TiNi4As2 [P42/mnm] (+3% uniaxial strain along [110]) was studied in MACE-MPA-0 (machine-learned potential), where its energy difference ΔE with respect to the unstrained lattice equals 4.920 meV per atom and its uniaxial normal stress (compression negative) equals 3.866 GPa.
Al2B3N4P [Imm2] was studied in DFT-PBE, where its G_H equals 172.3 GPa, its isotropic Young's modulus in the Voigt–Reuss–Hill (VRH) scheme equals 412.7 GPa, its polycrystalline Poisson's ratio ν (Hill average) equals 0.198, its Vickers hardness predicted by an empirical model equals 26.02 GPa and its polycrystalline P-wave velocity equals 11.89 km/s.
Within DFT-PBEsol, Li₂VSe₂ [P4̄m2, #115] is found to have a magnetic moment of 0.6 μB per atom.
TiVFe₂ [P4/mmm, #123] (+2% (001) biaxial strain) was studied in DFT-PBEsol, where its strain perpendicular to the (001) plane equals -1.917 %.
Within DFT-PBEsol, WC-type niobium(III) nitride (+2.4% [11̄00]/[112̄0] shear strain) is found to have an average DOS within approximately ±0.2 eV of the Fermi level of 0.119 states/eV per atom, an energy difference ΔE with respect to the unstrained lattice of 3.698 meV per atom and a tangential stress of 4.588 GPa.
bismuth sulphide [R3̄m, #166] (+0.75% (0001) biaxial strain) was studied in PBEsol0, where its computed minimum vertical band gap equals 1.863 eV. Experiment gives Bi2S3 (Pnma) a smallest direct gap of 1.7 eV (electrodeposited film).
Within DFT-PBEsol, Y₂Ni₈GaAl [Cmmm, #65] is found to have an average DOS within approximately ±0.4 eV of the Fermi level of 0.666 states/eV per atom.
Ta2Nb3TiC6 [Pm] (-1.2% uniaxial strain along [010]) was studied in PET-OMat-S (machine-learned potential), where its energy difference ΔE with respect to the unstrained lattice equals 1.881 meV per atom and its uniaxial normal stress (compression negative) equals -4.672 GPa.
Within DFT-PBE, In2GaAl3N6 [Cm] is found to have an orientationally averaged effective hole mass (harmonic average) of 0.590 mₑ.
AlInGa4As6 [Cm] (+3.6% biaxial strain in the (001) plane) was studied in PBE+D3(BJ), where its energy difference ΔE with respect to the unstrained lattice equals 26.11 meV per atom and its average in-plane stress (σ_xx + σ_yy)/2 (tensile > 0) equals 4.606 GPa.
SnGeSe₂ [Pmc2₁, #26] (+0.5% (001) biaxial strain) was studied in rev-vdW-DF2 (remark: doubtful), where its m_e* equals 0.26 mₑ.
Within PBE+D3, BiSb₃Te₆ [R3̄m, #166] (remark: doubtful: it includes the strain energy of another functional's geometry) is found to have a formation energy per atom of -0.2 eV/atom.
Within DFT-PBEsol, Cd₅Hg₂S₇ [R3m, #160] is found to have a crystallographic density D_x of 5.632 g/cc, an average nearest-neighbour interatomic distance of 2.530 Å, a unit-cell edge length a of 4.138 Å, a cell length c of 70.83 Å and an average distance from the Hg site to its 4 nearest neighbors of 2.543 Å.
Within PBE+D3(BJ), β-quartz GeO2 [P6222] is found to have a computed E_g of 3.3 eV. In the lab, GeO2 (rutile, P42/mnm) shows a band gap of 4.68 eV (10 K, optical absorption).
Within DFT-PBEsol, InAlSb₂ [Cm, #8] (-1% [001] uniaxial strain) is found to have a m_e* of 0.06 mₑ.
Within DFT-r2SCAN, HgZn₃S₃Te [Cm, #8] is found to have a formation energy per atom of -0.6 eV/atom.
natroxalate (NaCO₂) (-1% [010] uniaxial strain) was studied in GLLB-SC (remark: doubtful: the differences between the cells may be largely numerical noise or rounding), where its m_e* equals 4.28 mₑ.
A 2D form of Pt₃Te₂ (in-plane strain: +2%, biaxial) was studied in DFT-PBE, where its energy difference ΔE with respect to the unstrained lattice equals 12.93 meV per atom and its mean in-plane stress (σ_xx + σ_yy)/2 (negative in compression) equals 3.664 N/m.
Hf₄Co₇Ge₆ [Im3̄m, #229] was studied in PW91 (remark: doubtful: it includes the strain energy of another functional's geometry), where its formation energy per atom equals -0.6 eV/atom.
Within DFT-PBEsol, a sheet of VSeTe (+1% biaxial strain in its plane) is found to have a largest local spin magnetic moment μ_spin of 1.027 μB.
Cs2Ge2Cl3I3 [P-4m2] was studied in DFT-PBEsol, where its crystallographic density D_x equals 4.302 g/cc, its average nearest-neighbour interatomic distance equals 2.961 Å, its unit-cell edge length a equals 5.582 Å, its cell length c equals 11.12 Å and its average distance from the Ge site to its 6 nearest neighbors equals 2.789 Å.
BaCaHf₂O₆ [P4/mmm, #123] was studied in DFT-PBEsol (remark: doubtful), where its orientationally averaged effective hole mass (harmonic average) equals 1.206 mₑ.
Within PW91, Co₂Ir [I4/mmm, #139] (under 5 GPa) is found to have an average DOS within approximately ±0.4 eV of the Fermi level of 1.422 states/eV per atom and a largest local spin magnetic moment μ_spin of 1.435 μB.
Within PET-OMat-S (machine-learned potential), NbSiC₂ [P3m1, #156] is found to have a min. optical phonon freq. at Γ (imag. as negative) of 65.72 cm⁻¹.